Computed values

tetragonal YTa2Os3 [No. 123]; DFT (r2SCAN); atomic volume 17.5 Å^3/atom
Sm2SF4 [R-3m]; DFT-PBE; heat of formation -3.60 eV atom⁻¹
corundum-type In2O3 [R-3c]; DFT-PBE; B0 150 GPa [measured: bulk modulus = 176 GPa (powder, room-temperature X-ray diffraction in a diamond anvil cell)]
monoclinic BaGeO2 [No. 15]; DFT (r2SCAN); atomic volume 21.3 Å^3/atom
triclinic TaTe2Br6 [No. 2]; hybrid DFT (HSE06); computed energy gap 1.21 eV
orthorhombic Mg2Rh3Bi [No. 71]; DFT (r2SCAN); atomic volume 16.0 Å^3/atom
triclinic Mg2Hf5O12 [No. 2]; DFT-PBE; heat of formation -3.27 eV atom⁻¹
monoclinic Ba4CuO5 [No. 11]; DFT (r2SCAN); heat of formation -2.34 eV atom⁻¹
CaC2 [P3121]; DFT (r2SCAN); density 2.21 g/cc; energy relative to competing phases 94 meV per atom; cohesive energy of the solid 5.91 eV atom⁻¹ [measured: CaC2 (triclinic): density = 2.2 g/cm³ (pycnometric)]
monoclinic Cu3(OH)2F4 [No. 14]; DFT (r2SCAN); atomic volume 9.6 Å^3/atom [measured: volume = 10.08 Å³/atom (diffraction)]
monoclinic KLaMgMoO6 [No. 11]; G0W0 with the Bethe-Salpeter equation (from r2SCAN); lowest G₀W₀-BSE excitation energy at Q = 0 3.21 eV; computed exciton binding energy included in the optical gap 0.90 eV
quaternary Heusler MnCoNiAl; hybrid DFT (HSE06); computed energy gap 0.00 eV
ScAsO4 [Cmcm]; hybrid DFT (HSE06); computed min. direct gap 6.06 eV
monoclinic Na5GaGe2 [No. 11]; DFT (r2SCAN); r2SCAN-calculated ε_inf 11.90
rhombohedral Mn2Co3NiSi2 [No. 160]; DFT (r2SCAN); density 7.48 g/cc; energy relative to competing phases -1 meV per atom; cohesive energy of the solid 4.82 eV atom⁻¹; DOS at EF 0.19 per eV per atom
tetragonal BaCrSb [No. 129]; r2SCAN+rVV10; net spin moment 0.00 μB per atom
Mg2HfO4 [Fd-3m]; DFT (r2SCAN); density 6.07 g/cc; cohesive energy of the solid 6.27 eV atom⁻¹
trigonal BaHgPb [No. 164]; DFT (r2SCAN); density 8.61 g/cc; cohesive energy of the solid 2.39 eV atom⁻¹; DOS at EF 0.357 per eV per atom
tetragonal RbZn4TlSb4 [No. 79]; DFT (r2SCAN); atomic volume 26.8 Å^3/atom
Heusler LiAg2Sn [No. 225]; DFT-PBE; density 7.59 g/cc; energy relative to competing phases -32 meV per atom; cohesive energy of the solid 2.69 eV atom⁻¹; DOS at EF 0.24 per eV per atom
trigonal K3AlSb2O6 [No. 164]; DFT (r2SCAN); density 4.15 g/cc; energy relative to competing phases 112 meV per atom; cohesive energy of the solid 4.28 eV atom⁻¹
monoclinic ordered Mg0.5Zn0.5B2C2 [No. 10]; hybrid DFT (HSE06); net spin moment 0.00 μB per atom
hexagonal ordered Rb0.5Li0.5LuO2 [No. 187]; r2SCANh; atomic volume 15.2 Å^3/atom
monoclinic Mn3CoSb2Te2 [No. 10]; r2SCAN+rVV10; density 7.11 g/cc; energy relative to competing phases 144 meV per atom; cohesive energy of the solid 3.48 eV atom⁻¹; DOS at EF 0.34 per eV per atom